[DFT (PBE)] InGa2Bi3 (I-4m2): lowest optical phonon frequency at Γ (imaginary shown as negative) = 27.66 1/cm
[DFT (PBEsol)] Mg3ZnGe2O8 (P-3m1): ρ = 4.434 g/cm3, average distance from each atom to its closest neighbor = 1.854 Å, lattice parameter along the a axis = 5.990 Å, c = 4.961 Å, average nearest-neighbor distance around Ge (CN = 4) = 1.778 Å
[DFT (PBE)] ordered Sn0.2Ge0.4Si0.4 (Cm), substitutional arsenic impurity at the silicon site (AsSi) (site 3 of 4), 1/12 substitution: lattice parameter along the a axis = 7.202 Å, b lattice parameter = 4.152 Å, c = 16.91 Å, mean distance between the dopant and its 4 nearest neighbours = 2.640 Å, ΔV/V (per-atom volumes) = 1.053 %
[DFT (PBE)] Na6ZnSn2 (C2/m): electronic DOS in a window of about ±0.4 eV centered on the Fermi energy = 0.174 states/eV per atom
[DFT (PBEsol)] In2SbAs (P-4m2): InSb–InAs mixing energy (F-43m endmembers as reference) = 21.06 meV/atom
[DFT (PBEsol)] SnSi2 (I41/amd), (100)-oriented surface, 8.2 Å slab, dangling bonds saturated with H: ionization energy = 4.39 eV
[DFT (PBE)] bcc Ti: mean atomic volume = 17.2 Å3/atom [experimental value: volume 17.68 Å³/atom (298 K, diffraction)]
[LDA (VWN)] AgAl (P-6m2): electronic DOS in a window of about ±0.2 eV centered on the Fermi energy = 0.264 states/eV per atom, mean magnitude of the group velocity on the Fermi surface = 9.808 10⁵ m/s